Computed values

According to SevenNet-l3i5 (machine-learned potential), CuGaS2 (copper gallium sulfide) (R-3m, rhombohedral) ((0001) plane strained biaxially by +3%) has a volume of 16.5 Å³/atom. In the lab, unstrained CuGaS2 (I-42d) shows a volume of 18.75 Å³/atom (diffraction).
According to LAK, Re2AuGa intermetallic (P4/mmm, tetragonal) has a volume of 15.5 Å³/atom.
At the PBE+D3(BJ) level, SnZnO2 (tin zinc oxide) (P21/m, monoclinic) shows a volume of 15.1 Å³/atom.
According to DFT (PBE), Sn4Ge3Si5 (Cm, monoclinic) (8 GPa) has a volume of 24.8 Å³/atom.
At the PET-OMAD-S (machine-learned potential) level, PdCoSi4 (P4/mmm) (+2.25% biaxial strain in the (001) plane) shows a volume of 14.2 Å³/atom.
According to PET-MAD-S 1.6+D3(BJ) (machine-learned potential), tetrarooseveltite (BiAsO4) ((001) plane strained biaxially by +1%) has a volume of 12.6 Å³/atom. As measured, unstrained BiAsO4 (I41/a) has a volume of 12.58 Å³/atom (diffraction).
According to DFT (PBEsol), FeSe (iron selenide) (P63/mmc, hexagonal) has a volume of 14.8 Å³/atom. Experimentally, it has a volume of 17.06 Å³/atom (diffraction).
At the GFN1-xTB (tight binding) level, Ga5AlN6 (gallium aluminum nitride) (R3, rhombohedral) (+0.8% [0001] uniaxial strain) shows a volume of 12.9 Å³/atom.
At the DFT (PBE) level, HfTiO4 (hafnium titanium oxide) (P21/m, monoclinic) ((010) plane strained biaxially by +1.2%) shows a volume of 12.1 Å³/atom.
At the GFN1-xTB (tight binding) level, ZrSi3C4 (P3m1, trigonal) shows a volume of 12.8 Å³/atom.
According to r2SCAN meta-GGA, Sr3Bi2O8 (strontium bismuth oxide) (R-3m, rhombohedral) has a volume of 16.9 Å³/atom.
According to DFT (PBEsol), ZrNbSi4 (zirconium niobium silicide) (P2/c, monoclinic) has a volume of 15.2 Å³/atom.
According to PBE+U, Ca2EuNi6Zn9 (P6/mmm) has a volume of 16.1 Å³/atom.
At the PET-OMat-S (machine-learned potential) level, GeMoO5 (Pmn21, orthorhombic) shows a volume of 12.7 Å³/atom.
According to r2SCAN meta-GGA, Zr2Ge2SO (P4mm, tetragonal) has a volume of 16.2 Å³/atom.
At the DFT (PBEsol) level, Ni2MnGa intermetallic (Fm-3m, cubic) shows a volume of 11.6 Å³/atom.
According to rVV10, BN (P63/mmc) (+1.2% biaxial strain in the (0001) plane) has a volume of 9.4 Å³/atom. As measured, unstrained BN (P63/mmc) has a volume of 9.04 Å³/atom (diffraction).
According to DFT (PBE), ScGaAlN3 (scandium gallium aluminum nitride) (I4mm, tetragonal) has a volume of 10.1 Å³/atom.
According to SevenNet-0 (machine-learned potential), HfZrTi2O8 (hafnium zirconium titanium oxide) (Cmm2, orthorhombic) has a volume of 11.8 Å³/atom.
According to BLYP, InF3 (indium fluoride) (Pm-3m, cubic) has a volume of 18.8 Å³/atom. When InF3 (R-3c) is measured, the volume is 15.19 Å³/atom (diffraction).
According to rigid-ion Morse (force field), SrZrO3 (Cmcm) has a volume of 14.1 Å³/atom. As measured, SrZrO3 (Pnma) has a volume of 13.79 Å³/atom (diffraction).
According to LAK, ScPb2NbO6 (scandium lead niobium oxide) (Amm2, orthorhombic) ((001) plane strained biaxially by +1%) has a volume of 14.7 Å³/atom.
According to PET-OMat-S (machine-learned potential), Sr2HfMnO6 (strontium hafnium manganese oxide) (P4/mmm, tetragonal) ((001) plane strained biaxially by -2.4%) (remark: not the ground state) has a volume of 12.6 Å³/atom.
At the BLYP level, La2AuZn intermetallic (P4/mmm, tetragonal) shows a volume of 28.0 Å³/atom.